| Compound | Symmetry | System | lab value | Functional | Result |
|---|---|---|---|---|---|
| hexagonal Mn2Rh12P7 | No. 174 | - | - | a learned potential, on a structure that the potential relaxed and DFT didn't | equilibrium volume V0 from ML force field relaxation only (no DFT relaxation) 13.63 Å³ per atom; MLFF formation energy E_form of the MLFF-optimised structure without DFT re-optimisation -0.696 eV per atom; MLIP energy above competing phases (MLIP-relaxed structure, no DFT relaxation) 48 meV atom⁻¹ |
| monoclinic RuSbTe4 | No. 11 | - | - | r2SCAN+rVV10 | magnetic moment per atom 0.0 μB/atom |
| orthorhombic Pb2Fe2O5 | No. 46 | - | - | r2SCAN+U | maximum local magnetic moment 3.90 μ_B; magnetic polarization J 0.00 T; FM stabilisation energy against the most favourable competing order -255.6 meV per magnetic atom |
| orthorhombic RbV2F6 | No. 74 | - | - | r²SCAN | magnetic moment per atom 0.6 μB/atom |
| monoclinic Sr2MoO4 | No. 14 | - | - | r2SCAN+U | bulk modulus K 121 GPa |
| α-PbO2-type germanium dioxide | No. 60 | - | bulk modulus 256 GPa (powder, diamond-anvil X-ray diffraction) | r²SCAN | bulk modulus K 263 GPa |
| monoclinic Mn2MoF7 | No. 5 | - | - | r²SCAN | G 20 GPa; Young's modulus (Y) 54 GPa |
| orthorhombic Mn2Hf3MoN3 | No. 67 | - | - | r²SCAN | G 133 GPa; Young's modulus (Y) 320 GPa |
| hexagonal Mo3TcN4 | No. 186 | - | - | r²SCAN | cell volume per atom 10 Å³ per atom |
| monoclinic Li8Mn3Si4O15 | No. 8 | - | - | r2SCAN+U | energy gain of noncollinear order over the lowest collinear state 20.8 meV per magnetic atom; stabilisation energy of non-collinear magnetic order at fixed crystal structure 20.4 meV per magnetic atom; noncoplanar stabilization energy relative to the most stable coplanar or collinear spin configuration 0.0 meV per magnetic atom; energy gain ΔE of the lowest spin order identified, collinear or noncollinear, vs. the candidate's own order 20.8 meV per magnetic atom; spin-spin angle θij of the nearest noncollinear pair 122 degrees; net magnetic moment per magnetic atom with unconstrained spin directions 0.00 μ_B |
| orthorhombic PtIrBr7 | No. 36 | treated as non-magnetic | - | r2SCAN+rVV10 | calculated Eg^dir 1.16 eV |
| trigonal Cu2Ni3S4 | No. 164 | - | - | r2SCAN+rVV10 | ρ_calc 5.69 g/cm3; energy relative to the most stable decomposition products 72 meV atom⁻¹; E_coh 4.26 eV per atom |
| Mn3Si | I4mm | - | - | r²SCAN | magnetic moment per atom 0.0 μB/atom |
| SiOI2 | Pna21 | - | - | r²SCAN | ρ_calc 3.36 g/cm3; energy relative to the most stable decomposition products 48 meV atom⁻¹; E_coh 3.86 eV per atom |
| tetragonal Ta2OsSi (100) surface | No. 86 | - | - | PBEsol | E_surf 2.6 J m⁻² |
| ThFe6Ni6 | P4/nmm | - | - | r²SCAN | G 77 GPa; Young's modulus (Y) 198 GPa |
| hexagonal MnPdGa (10-12) surface | No. 194 | - | - | r²SCAN | workfunction 4.5 eV |
| LiFeAs | P4/nmm | - | - | r²SCAN | maximum local magnetic moment 2.82 μ_B; magnetic polarization J 0.00 T; Fermi-level spin polarization magnitude 0.00 %; FM stabilisation energy against the most favourable competing order -121 meV per magnetic atom |
| triclinic YNbO3 | No. 2 | - | - | r²SCAN | cell volume per atom 13 Å³ per atom |
| triclinic Zr2Te3F2 | No. 2 | - | - | r2SCAN+rVV10 | ρ_calc 5.68 g/cm3; energy relative to the most stable decomposition products 43 meV atom⁻¹; E_coh 5.13 eV per atom; density of states at the Fermi level 0.10 per eV per atom |
| PbAl2O4 | Ama2 | - | PbAl2O4 (P21): density 5640 kg/m³ | r²SCAN | ρ_calc 5.42 g/cm3; energy relative to the most stable decomposition products 6 meV atom⁻¹; E_coh 5.77 eV per atom |
| monoclinic MnRhZrO5 | No. 14 | - | - | r2SCAN+U | cell volume per atom 11 Å³ per atom |
| La2NiSnS6 | Cc | - | - | r2SCAN+rVV10 | cell volume per atom 21 Å³ per atom |
| tetragonal Tl8PbSnTe6 | No. 87 | - | - | r2SCAN+rVV10 | bulk modulus K 33 GPa |